crystal & symmetry & case & functional & theoretical VBM–CBM gap [eV] & experimental value \\
\hline
rhenium sulfide selenide & C2/c, no. 15 & - & vdW-DF-cx & 1.23 & ReSeS (alloy, P-1): optical gap = 1.39 eV (exciton peak in optical absorption) \\
copper tantalum selenide & P4̄3m, no. 215 & - & B3LYP & 2.94 & band gap = 2.43 eV (powder, optical absorption) \\
Mg2CdV2O8 & P21/c & - & HSE06 & 4.32 & - \\
Sr₄In₂S₅ & R3̄m, no. 166 & - & HSE06 & 1.52 & - \\
RuPoSe & Pca2₁, no. 29 & - & HSE06 & 0.67 & - \\
Th₃PaC₄ & Cmmm, no. 65 & - & r2SCAN & 0.00 & - \\
Rb₂Te₂ & Pbam, no. 55 & - & HSE06 & 0.91 & - \\
potassium osmate & Amm2, no. 38 & - & HSE06 & 2.52 & - \\
wurtzite gallium(III) arsenide & P6₃mc, no. 186 & - & HSE06 & 1.33 & GaAs (phase not stated): band gap = 1.4 eV (n+ layer, rounded value) \\
Sn3GeS8 & P-3m1 & - & HSE06+D3 & 1.94 & - \\
AlSi₄C₄N & Cmc2₁, no. 36 & - & HSE06 & 3.25 & - \\
aluminum antimonate & Cmm2, no. 35 & - & HSE06 & 1.14 & - \\
Bi2Pd3Se6 & I-43m & - & HSE06 & 1.55 & - \\
MgAl₂GeAs₄ & I4̄, no. 82 & - & HSE06 & 1.29 & - \\
TlMoBr4 & P21/c & - & HSE06 & 3.12 & - \\
Pb₃BiNiNb₃O₁₃ & Pc, no. 7 & - & r2SCAN & 0.78 & - \\
Pd₅B₂ & C2/c, no. 15 & - & r2SCAN & 0.00 & band gap = 0 eV (metallic, no gap) \\
Rb2Sc(HPO3)2Cl & P-3m1 & - & G0W0 with spin-orbit coupling & 8.24 & - \\
bixbyite aluminum oxide & - & - & HSE06 & 7.32 & Al2O3 (phase not stated): band gap = 8.8 eV (direct) \\
CaHg₃Ti₄O₁₂ & Im3̄, no. 204 & - & r2SCAN & 2.05 & - \\
BaCdGaF₇ & C2/c, no. 15 & - & HSE06 & 6.80 & - \\
Tl8YBi7O16 & P2 & - & r2SCAN & 1.84 & - \\
silver thioarsenate & Pmn2₁, no. 31 & - & HSE06 & 1.57 & - \\
CdGa24P24S & R3m & no spin & r²SCANh & 2.31 & - \\
SrTiO3 & R3m & - & r2SCAN & 2.40 & SrTiO3 (perovskite): band gap = 3.2 eV (indirect, approximate) \\
Y₂TeI₂ & R3̄m, no. 166 & - & r²SCAN+rVV10 & 0.00 & - \\
Sc2HfB6 & R-3m & - & r²SCAN+rVV10 & 0.00 & - \\
nitrosyl tetrafluoroborate & P2₁2₁2₁, no. 19 & - & HSE06 & 5.22 & - \\
Mg₄Cu₁₅Ag₅CdZn₁₅ & R3̄m, no. 166 & - & r2SCAN & 0.00 & - \\
LiAuGe₂Cl₆ & Pa3̄, no. 205 & - & DD-r²SCANH with spin-orbit coupling & 5.76 & - \\
Ca₃Bi₂Te₆ & P2/m, no. 10 & - & HSE06 & 1.59 & - \\
ZnIn2SnAs4 & I-4 & - & HSE06 & 0.55 & - \\